Simulation summary

r2SCAN+rVV10 run on BSe [R-3m] finished: density = 4.59 g/cm³, energy above competing phases = -98 meV/atom, cohesive energy = 4.73 eV/atom
r2SCAN run on Na2WO4 [Fddd] finished: magnetic moment = 0.00 μB/atom
VASP (PBEsol with hybrid band edges) run on ZnTe doped to 10^20.2 cm⁻³ with arsenic, grown at 1000 °C in 10^−1 bar of hydrogen with the anion chemical potential a fraction 0.3 of the way from the anion-poor to the anion-rich limit, and subsequently annealed at 500 °C finished: log10 of the holes per cm³ = 20.04, log10 of the solubility per cm³ = 19.50, supersaturation = 0.332 eV
r2SCAN+rVV10 run on Zr2InN [P6_3/mmc] finished: formation energy = -1.27 eV/atom
r2SCAN run on Mn2CoGe2 [P-6m2] finished: largest atomic moment = 3.63 μB, magnetisation = 0.00 T, size of the spin polarisation at Fermi level = 0.0 %, lead of parallel spins over the best other order = -15.5 meV per magnetic atom
r2SCAN+rVV10 run on LaLuSi [I4/mmm], (001) surface plane finished: surface energy = 0.81 J/m2
r2SCAN+rVV10 run on SrSnO3 [Imma], (101) surface plane, against: InP finished: semilocal ionisation energy = 5.29 eV, semilocal electron affinity = 2.65 eV [experimental value: SrSnO3 (Pnma): ionisation energy 8.024 eV (film, 11 nm, in situ UPS)]
r2SCAN run on CeNi2Si2 [I4/mmm], (001) surface plane finished: surface energy = 1.74 J/m2
r2SCAN+rVV10 run on Hf2Se [C2/m] finished: formation energy = -0.81 eV/atom
PBE run on Ba2CaAl2Ge2 [Immm], (010) surface plane finished: work function = 1.80 eV
r2SCAN run on Ni4Ga5Sn [P3m1] finished: density = 8.17 g/cm³, energy above competing phases = 20 meV/atom, cohesive energy = 3.97 eV/atom, states at Fermi level = 0.25 per eV per atom
PBE run on Ca5Au4 [P2_1/c], (001) surface plane finished: surface energy = 0.62 J/m2
VASP (r2SCAN) run on GaP with 1.2×10¹⁵ cm⁻³ Mg at +0.52% strain finished: binding energy = 45.3 meV, rms radius = 2.47 nm, freeze-out temperature = 83.6 K
r2SCAN run on Ruddlesden–Popper Cs2PbBr4 finished: formation energy = -1.64 eV/atom
PBEsol run on La on 2-plane AlP on Si(110) finished: log10 of the density of mid-gap states = 14.21 per eV and cm², work of separation = 2.04 J/m²
HSE06+D3 run on MgGeI4 [C2/m] finished: volume = 33.2 Å³/atom